TaNbO$_5$ (space group #25), +3.38% shear, axes [100] and [001] by HSE06@PBE => computed E$_g$ 3.94 eV
LiPd2Pb (space group Fm-3m) by DFT-PBEsol => V/N 16.2 Å³/atom [experiment: volume = 16.26 Å³/atom (diffraction)]
Fe$_2$CoNi (space group #47), under uniaxial strain of +0.5% in the [010] direction by DFT (LDA) (remark: doubtful) => V/N 10.0 Å³/atom
NiAs-type TiTe by DFT-PBEsol => V/N 20.4 Å³/atom [experiment: volume = 20.34 Å³/atom (diffraction)]
MgLaLuO4 (space group I4mm), at 3 GPa by DFT-PBE => computed E$_g$ 2.94 eV
SrTiO3 (space group R3m) by PET-OMat-S (machine-learned potential) => V/N 12.4 Å³/atom [experiment: SrTiO3 (Pm-3m): volume = 11.91 Å³/atom (diffraction)]
ordered AlP$_{0.6}$As$_{0.4}$ (space group #44) by PET-OMAD-S+D3(BJ) (machine-learned potential) => G$_H$ 39.53 GPa, aggregate Young's modulus Y (VRH) 102.0 GPa, Voigt-Reuss-Hill Poisson ratio ν$_{VRH}$ 0.290, calculated Vickers hardness (empirical relation) 5.969 GPa, longitudinal wave velocity of the polycrystalline aggregate 6.666 km/s, speed of sound (shear waves, polycrystal) 3.623 km/s
HgZn$_5$Te$_6$ (space group #8), (100) plane strained biaxially by -3% by HSE06@PBE => computed E$_g$ 1.67 eV
HfSn$_3$S$_8$ (space group #164) by PBE+D3(BJ) => computed E$_g$ (direct) 0.620 eV
Sr$_4$Ni$_3$F$_{14}$ (space group #189) by DFT-r2SCAN => maximum local spin moment 1.760 μ_B
CuMgS$_2$ (space group #115) by DFT-r2SCAN => near-Fermi-level density of states (DOS, window half-width ≈ 0.2 eV) 0.799 states/eV per atom, mean magnitude of the group velocity on the Fermi surface 2.550 10⁵ m/s
Al$_3$Ga$_3$WO$_{12}$ (space group #146) by DFT-r2SCAN => V/N 9.6 Å³/atom
quartz-type GeO$_2$, (0001) plane strained biaxially by +2.4% by DFT-PBE (remark: without LO-TO splitting) => highest optical phonon frequency at Γ 886 1/cm [experiment: unstrained GeO2 (P3121): highest zone-centre phonon = 960 cm⁻¹ (Raman)]
ordered AlAs$_{0.8}$Sb$_{0.2}$ (space group #160), fixed Ga$_5$As$_4$Sb cell by DFT-PBE => average nearest-neighbour interatomic distance 2.504 Å, mean distance d$_{avg}$ of the 4 nearest atoms from the Al site 2.533 Å
SnSSe, nanosheet, in-plane ε$_{xx}$ = ε$_{yy}$ = +4.8% by PBE+D3(BJ) => total energy per atom referenced to zero strain 42.93 meV atom⁻¹, mean in-plane stress (σ$_{xx}$ + σ$_{yy}$)/2 (negative in compression) 3.210 N/m
FeSi-type MnSi by DFT-PBEsol (remark: doubtful: it includes the strain energy of another functional's geometry) => formation energy per atom -0.56 eV atom⁻¹ [experiment: formation enthalpy = -60.2 kJ/mol]
Mn2Fe2CoNi3 (space group P4mm) by PET-OMat-S (machine-learned potential) => incompressibility 119 GPa
CdZn5S6 (space group P3m1), at 0.5 GPa by DFT-PBEsol => directional harmonic mean hole mass ⟨1/m$_h$*⟩⁻¹ 0.542 mₑ
ordered In$_{1.5}$Al$_{0.5}$O$_3$ (space group #8), under 4 GPa pressure by PBE0@PBE => computed E$_g$ 3.83 eV
Ni$_4$N (space group #215), (001) plane strained biaxially by +2% by LAK => near-Fermi-level density of states (DOS, window half-width ≈ 0.2 eV) 0.829 states/eV per atom
layered Li$_2$MnO$_3$ (space group #12), under 12 GPa pressure by DFT (LDA) => unit-cell parameter a 4.717 Å, b-axis length 8.164 Å, lattice parameter c 4.759 Å, calculated density 4.487 g/cc, average nearest-neighbour interatomic distance 1.886 Å, shortest Mn nearest-neighbour distance 1.854 Å [experiment: Li2MnO3 (monoclinic layered, C2/m): a = 4.926, b = 8.512, c = 5.022 Å (powder XRD, on the paper's own axes); Li2MnO3 (monoclinic, C2/m) at ambient pressure: density = 3.9 g/cm³]
ZrTi3Se8 (space group P-4m2), -1% biaxial strain in the (100) plane by rev-vdW-DF2 => computed E$_g$ 0.00 eV
orthorhombic NaTaO3 (space group Pnma), at 6 GPa by DFT-PBEsol => low-frequency dielectric constant 83.0 [experiment: NaTaO3 (Pnma) at ambient pressure: static permittivity = 113.8 (polycrystal, microwave measurement at 3.52 GHz)]
NbWCo$_4$ (space group #187), +2.4% shear, axes [0001] and [1$\bar{1}$00] by DFT-PBEsol => computed E$_g$ 0.00 eV